Simulation summary

We ran DFT (r2SCAN) on HfTi3N4 in Cmmm (+1.5% shear strain between [100] and [010]) and found that its near-Fermi-level density of states (DOS, window half-width ≈ 0.2 eV) is 0.407 states/eV per atom, its strain-induced change in total energy is 1.183 meV per atom and its shearing stress (τ) is 2.472 GPa.
When monoclinic HfNb intermetallic in P2₁/m, #11 is calculated with DFT (PBEsol), the near-Fermi-level density of states (DOS, window half-width ≈ 0.2 eV) is 1.343 states/eV per atom and the Fermi velocity averaged over the Fermi surface is 2.977 10⁵ m/s.
When hexagonal LiRh intermetallic in P6̄m2, #187 (on the lattice of LiPt) is calculated with DFT (PBEsol), the near-Fermi-level density of states (DOS, window half-width ≈ 0.2 eV) is 0.961 states/eV per atom.
When trigonal hafnium molybdenum nitride HfMoN₂ in P3̄m1, #164 (+2% biaxial strain in the (11-20) plane) is calculated with r2SCAN+rVV10, the near-Fermi-level density of states (DOS, window half-width ≈ 0.2 eV) is 0.265 states/eV per atom.
We ran DFT (PBE) on hexagonal lead tantalum telluride PbTaTe₃ in P6₃/mmc, #194 (at 3 GPa) and found that its near-Fermi-level density of states (DOS, window half-width ≈ 0.2 eV) is 0.554 states/eV per atom.
We ran DFT (PBE) on a two-dimensional crystal of tantalum molybdenum sulfide TaMoS₄ and found that its near-Fermi-level density of states (DOS, window half-width ≈ 0.2 eV) is 0.443 states/eV per atom.
We ran DFT (PBE) on Ag2I3 in R-3c and found that its near-Fermi-level density of states (DOS, window half-width ≈ 0.2 eV) is 1.139 states/eV per atom.
We ran DFT (PBE) on MoFeB8 in C2/m (-1.5% uniaxial strain along [010]) and found that its near-Fermi-level density of states (DOS, window half-width ≈ 0.2 eV) is 0.117 states/eV per atom, its strain-induced change in total energy is 2.658 meV per atom and its uniaxial stress (tension positive) is -6.945 GPa.
We ran DFT (PBE) on monoclinic Co₂PtNi intermetallic in C2/m, #12 (+3.6% biaxial strain in the (001) plane, other dimensions held) and found that its near-Fermi-level density of states (DOS, window half-width ≈ 0.2 eV) is 1.161 states/eV per atom, its Fermi velocity averaged over the Fermi surface is 2.906 10⁵ m/s, its spin polarization P close to the Fermi level is -68.94 % and its largest local magnetic moment (spin contribution) is 1.890 μ_B.
When trigonal magnesium silicon arsenide in P3m1, #156 is calculated with r2SCAN+D3(BJ), the near-Fermi-level density of states (DOS, window half-width ≈ 0.2 eV) is 0.124 states/eV per atom.
We ran DFT (PBEsol) on Ta2NbCN2 in P-6m2 and found that its near-Fermi-level density of states (DOS, window half-width ≈ 0.2 eV) is 0.398 states/eV per atom, its orientationally averaged unscreened plasma frequency is 3.964 eV, its ħω_p,ab is 4.614 eV, its ⟨ρλ⟩ (orientational average) is 13.81 10⁻¹⁶ Ω m² and its ρ0λ within the basal plane is 10.54 10⁻¹⁶ Ω m².
When cubic tantalum germanide TaGe in F4̄3m, #216 is calculated with DFT (r2SCAN), the near-Fermi-level density of states (DOS, window half-width ≈ 0.2 eV) is 0.687 states/eV per atom and the Fermi velocity averaged over the Fermi surface is 4.361 10⁵ m/s.
We ran DFT (PBE) on Hf2ZrTiN4 in P2/m and found that its near-Fermi-level density of states (DOS, window half-width ≈ 0.2 eV) is 0.377 states/eV per atom.
When L10 iron palladium is calculated with WC, the near-Fermi-level density of states (DOS, window half-width ≈ 0.2 eV) is 0.647 states/eV per atom, the Fermi velocity averaged over the Fermi surface is 4.900 10⁵ m/s, the spin polarization P close to the Fermi level is -60.74 % and the largest local magnetic moment (spin contribution) is 2.935 μ_B. In experiments on FePd (P4/mmm), the ordered moment is 3.01 μB (for Fe, extrapolated from room temperature to 0 K, by neutron diffraction).
We ran DFT (PBEsol) on trigonal C1 Si1 Sn1 Ta1 in P3m1, #156 and found that its near-Fermi-level density of states (DOS, window half-width ≈ 0.2 eV) is 0.685 states/eV per atom.
When Tl in P63/mmc (+0.5% biaxial strain in the (0001) plane) is calculated with DFT (r2SCAN), the near-Fermi-level density of states (DOS, window half-width ≈ 0.2 eV) is 0.413 states/eV per atom, the Fermi velocity averaged over the Fermi surface is 11.22 10⁵ m/s, the strain-induced change in total energy is 0.114 meV per atom and the average in-plane stress (tensile positive) is 0.254 GPa.